Simulation summary

Zr-Pd-Pt-Zn compound ZrPdPtZn (#119) by r2SCAN meta-GGA -> cell volume per atom 16.1 Å³/atom
MnPuCl5 (C2/c) by r2SCAN+U+rVV10 -> cell volume per atom 30.2 Å³/atom
Ag-Al compound Ag4Al (#87) by r2SCAN meta-GGA -> cell volume per atom 16.8 Å³/atom
Nb5Pt3O (P63/mcm) by r2SCAN meta-GGA -> cell volume per atom 15.5 Å³/atom
Ti-Re-Rh compound Ti3ReRh2 (#123) by r2SCAN meta-GGA -> cell volume per atom 14.8 Å³/atom
titanium gallium nitride (Ti3GaN) (#127) by r2SCAN meta-GGA -> cell volume per atom 13.7 Å³/atom
C18H20Cl6N2Si2 (#2) by r2SCAN+rVV10 -> cell volume per atom 11.9 Å³/atom [experiment: volume 12.98 Å³/atom (273 K, diffraction)]
C10H15NO2 (#2) by r2SCAN+rVV10 -> cell volume per atom 8.3 Å³/atom
plutonium iron hydride (PuFeH4) (#63) by r2SCAN meta-GGA -> cell volume per atom 8.9 Å³/atom
Hf-Ti-Pd compound HfTiPd (#123) by r2SCAN meta-GGA -> cell volume per atom 17.6 Å³/atom
cesium osmium fluoride (Cs3OsF7) (#127) by r2SCAN meta-GGA -> cell volume per atom 20.7 Å³/atom
Ba4Sb2O9 (#176) by r2SCAN meta-GGA -> cell volume per atom 17.7 Å³/atom
SmO(OH) (#11) by r2SCAN meta-GGA -> cell volume per atom 12.0 Å³/atom
zirconium niobium germanide (Zr3Nb2Ge3) (#193) by r2SCAN meta-GGA -> cell volume per atom 18.6 Å³/atom
Sc-Pd-Sn compound ScPd5Sn (#123) by r2SCAN meta-GGA -> cell volume per atom 17.1 Å³/atom
Ru5Zn2B4 (Pbam) by r2SCAN meta-GGA -> cell volume per atom 10.9 Å³/atom
tungsten molybdenum nickel boride (WMo2NiB3) (#63) by r2SCAN meta-GGA -> cell volume per atom 10.2 Å³/atom
TiW3(PO4)6 (P1) by r2SCAN+U -> cell volume per atom 13.8 Å³/atom
C3H8AgN5O2 (#4) by r2SCAN+rVV10 -> cell volume per atom 9.4 Å³/atom [experiment: volume 10.47 Å³/atom (296 K, diffraction)]
MnSnMoO6 (P42nm) by r2SCAN+U -> cell volume per atom 11.2 Å³/atom
Mg-Zn-In compound Mg8Zn2In (#12) by r2SCAN meta-GGA -> cell volume per atom 21.6 Å³/atom
barium calcium zirconium oxide (BaCaZr2O6) (#44) by r2SCAN meta-GGA -> cell volume per atom 14.0 Å³/atom
Ba-Pd-Ga compound BaPd5Ga2 (#71) by r2SCAN meta-GGA -> cell volume per atom 18.5 Å³/atom
MnC2O4·2H2O (#15) by r2SCAN+U+rVV10 -> cell volume per atom 9.3 Å³/atom [experiment: volume 9.99 Å³/atom (296 K, diffraction)]
Ca-Y-Cu compound CaYCu4 (#71) by r2SCAN meta-GGA -> cell volume per atom 18.8 Å³/atom
C13H16N2O6S (#1) by r2SCAN+rVV10 -> cell volume per atom 9.0 Å³/atom
Ti4Cu2N (Fd-3m) by r2SCAN meta-GGA -> cell volume per atom 13.2 Å³/atom
K2CuSbCl6 (#1) by r2SCAN+rVV10 -> cell volume per atom 27.8 Å³/atom
Sr-Pd-Al compound Sr3Pd2Al3 (#62) by r2SCAN meta-GGA -> cell volume per atom 25.6 Å³/atom
Sr-Ag-Ga compound SrAgGa2 (#63) by r2SCAN meta-GGA -> cell volume per atom 22.0 Å³/atom
yttrium vanadium oxide (Y3VO6) (#36) by r2SCAN+U -> cell volume per atom 13.2 Å³/atom
Ba6Rh2PBr3 (#12) by r2SCAN+rVV10 -> cell volume per atom 35.1 Å³/atom